Calculations on WSnO4 in Pnna with r2SCAN+rVV10 yield a hole conductivity effective mass (directional harmonic mean) of 1.807 m0.
With SevenNet-l3i5 (machine-learned potential), we obtain for monoclinic Ru2Ni6GeSi3 in Pm, monoclinic a bulk modulus of 185 GPa.
With PBE, we obtain for monoclinic KAu3S2 in C2/m, monoclinic a cell length a of 19.25 Å, a unit-cell parameter b of 4.452 Å, a lattice parameter c of 8.665 Å, a mass density of 6.843 g/cm^3, an average nearest-neighbor distance ⟨dNN⟩ of 2.489 Å and an interaxial angle β in the conventional cell of 114.9 °.
Calculations on monoclinic InGaAl2Sb4 in Pm, monoclinic (-1% [001] uniaxial strain) with PET-OMAD-S (machine-learned potential) yield a volume of 30.1 Å³/atom.
With RPBE, we obtain for orthorhombic ordered Hf0.5Ti0.5O2 in Pnc2, orthorhombic (-1.2% isotropic strain within the (001) plane) a calculated energy band gap of 3.15 eV. As measured, Hf0.5Ti0.5O2 (orthorhombic, Pbcn) has an optical gap of 3.42 eV (film, annealed, indirect allowed transition, XPS Hf:Ti 0.38:0.62, optical absorption).
Calculations on cubic LiNiAl2 in Fm-3m, cubic (P = 2 GPa) with PBE yield a D(E) averaged from about 0.2 eV below to about 0.2 eV above EF of 0.247 states/eV per atom and an average band velocity magnitude at EF of 9.361 10⁵ m/s.
With PBEsol, we obtain for InPS4 in I-4 (remark: without LO-TO splitting) a highest optical phonon frequency at Γ of 542 cm^-1.
With PBEsol, we obtain for trigonal AlVC2 in P3m1, trigonal (+2% [0001] uniaxial strain) a maximum local spin moment of 0.160 μB, an E(ε) − E(0) of 3.019 meV per atom and a uniaxial stress σ (positive in tension) of 4.614 GPa.
With PBE, we obtain for Hg2Cd in I4/mmm (remark: without LO-TO splitting) a highest optical phonon frequency at Γ of 67 cm^-1.
With HSE06, we obtain for cubic GeSe a calculated minimum vertical band gap of 0.197 eV. Experimentally, GeSe (orthorhombic layered, Pnma) has a smallest direct gap of 1.21 eV (300 K, photoreflectance).
Calculations on hexagonal HfSeTe in P-6m2, hexagonal (-0.5% isotropic strain within the (0001) plane) with r2SCAN+rVV10 (remark: doubtful) yield a D(E) averaged from about 0.2 eV below to about 0.2 eV above EF of 0.242 states/eV per atom.
Calculations on Hf3Zr5N8 in P-6m2 (P-6m2 order with 38% unlike pairs) with LDA yield an E_form of -2.16 eV atom⁻¹.
With PBE, we obtain for orthorhombic ordered Sn0.75Ge0.25O2 in Pmmm, orthorhombic a total energy with respect to the Immm-ordered phase of 18.38 meV per atom.
With PBE, we obtain for 4H-SiC (+1.2% isotropic strain within the (0001) plane) a volume of 10.7 Å³/atom. When unstrained SiC (R3m) is measured, the volume is 10.33 Å³/atom (diffraction).
Calculations on Si with r²SCAN yield an isotropic shear modulus μ (Hill approximation) of 68.77 GPa, an isotropic Young's modulus in the Voigt–Reuss–Hill (VRH) scheme of 167.2 GPa, a single-crystal elastic constant C11 of 168.7 GPa, a single-crystal elastic constant C12 of 62.52 GPa and a single-crystal elastic constant C44 of 81.79 GPa. Measurements on it find a shear modulus of 67 GPa (polycrystal, 298 K), a Young's modulus of 163 GPa (single crystal, listed for {111} crack plane), a C11 of 165.7 GPa (single crystal, 293 K, ultrasonic), a C12 of 64 GPa (cubic, single crystal, 298 K) and a C44 of 79 GPa (298 K).
Calculations on monoclinic TaMoPt4Si6 in Pm, monoclinic with MACE-MPA-0 (machine-learned potential) yield a bulk modulus of 193 GPa.
With revTPSS, we obtain for tetragonal Sr2SnTiO6 in P4/mmm, tetragonal (remark: doubtful: it includes the strain energy of another functional's geometry) an E_form of -2.72 eV atom⁻¹.
Calculations on monoclinic ZnSnO3 in Cm, monoclinic with MACE-MPA-0 (machine-learned potential) yield a volume of 13.1 Å³/atom.
Calculations on cubic Fe5Mo3 in Im-3m, cubic (+1.2% isotropic strain within the (111) plane) with PBE yield a net magnetization of 1.21 μ_B/atom.
Calculations on Pd in Fm-3m with PBEsol yield a volume of 14.6 Å³/atom. Measurements on it find a volume of 14.75 Å³/atom (diffraction).
With r²SCAN, we obtain for orthorhombic NbWSe4 in Cmmm, orthorhombic a D(E) averaged from about 0.2 eV below to about 0.2 eV above EF of 0.658 states/eV per atom.
Calculations on W2MoTi3Si3 in I4mm with r²SCAN yield a volume of 15.0 Å³/atom.
Calculations on cubic Ba2SnTiO6 in Fm-3m, cubic with HSE03 yield a calculated energy band gap of 4.22 eV.
With MACE-MPA-0 (machine-learned potential), we obtain for rhombohedral ordered GaTe0.5S0.5 in R-3m, rhombohedral an E_form of -0.27 eV atom⁻¹.
Calculations on orthorhombic InAlPAs in Pmm2, orthorhombic (+0.75% isotropic strain within the (001) plane) with MACE-MPA-0 (machine-learned potential) yield an E(ε) − E(0) of 0.696 meV per atom and an average in-plane normal stress (+ tensile, − compressive) of 0.600 GPa.
With SevenNet-l3i5 (machine-learned potential), we obtain for AlSbO4 in P3221 an E_form of -1.89 eV atom⁻¹.
With r²SCAN, we obtain for In2S3 in R-3c a calculated energy band gap of 0.84 eV. Measurements on In2S3 (beta, tetragonal, I41/amd) find a band gap of 2.0 eV (single crystal, optical absorption).
Calculations on tetragonal HgCuBr2 in P-4m2, tetragonal with PET-OMat-S (machine-learned potential) (remark: doubtful: it includes the strain energy of another functional's geometry) yield an E_form of -0.06 eV atom⁻¹.
With MACE-MPA-0 (machine-learned potential), we obtain for monoclinic ordered Zr0.25Hf0.75O2 in P2/m, monoclinic a softest optical mode frequency at q = 0 (negative if unstable) of 79.15 cm^-1.
With PBE, we obtain for argutite (GeO2) (+1% isotropic strain within the (001) plane) a softest optical mode frequency at q = 0 (negative if unstable) of 154.6 cm^-1.
Calculations on tetragonal RbLi2PbSe4 in I4mm, tetragonal with LDA yield a volume of 22.9 Å³/atom.
With PBE+D3(BJ), we obtain for tetragonal CaMgNH in I41md, tetragonal a conduction-band effective mass of 0.80 m0.